Simulation summary

According to r2SCAN, Ta$_{2}$HSe$_{4}$ [R3m] has a volume of 20.2 Å^3/atom.

According to HSE06, double perovskite WCdBa$_{2}$O$_{6}$ has a volume of 14.6 Å^3/atom.

As measured, Bi2O3 (P-421c) has a volume of 16.88 Å³/atom (diffraction). At the r2SCAN+rVV10 level, Bi$_{2}$O$_{3}$ (bismuth(III) oxide) [P$\bar{3}$m1] shows a volume of 15.1 Å^3/atom.

At the r2SCAN+rVV10 level, In$_{2}$MgTe$_{3}$ [Immm] shows a volume of 28.6 Å^3/atom.

According to r2SCAN+rVV10, NaIn2AlF6 [Fm-3m] has a volume of 14.0 Å^3/atom.

At the r2SCAN level, NbTi$_{2}$O$_{2}$N$_{3}$ [Cmcm] shows a volume of 11.8 Å^3/atom.

According to PBE, Sn$_{3}$Sb$_{2}$Te$_{3}$ [P4/mmm] has a volume of 32.0 Å^3/atom.

According to r2SCAN, IrCeSb [P6$_{3}$mc] has a volume of 22.9 Å^3/atom.

According to r2SCAN, HfH (hafnium monohydride) [R$\bar{3}$m] has a volume of 12.6 Å^3/atom.

At the r2SCAN level, Na$_{3}$Sm$_{2}$B$_{3}$O$_{9}$ [C2] shows a volume of 11.6 Å^3/atom.

According to r2SCAN, PtNiFeGe [Pmmm] has a volume of 13.0 Å^3/atom.

In the lab, Li2Si3O7 (Pbcm) shows a volume of 11.95 Å³/atom (298 K, diffraction). According to r2SCAN+rVV10, Li$_{2}$Si$_{3}$O$_{7}$ (lithium trisilicate) [Aem2] has a volume of 11.8 Å^3/atom.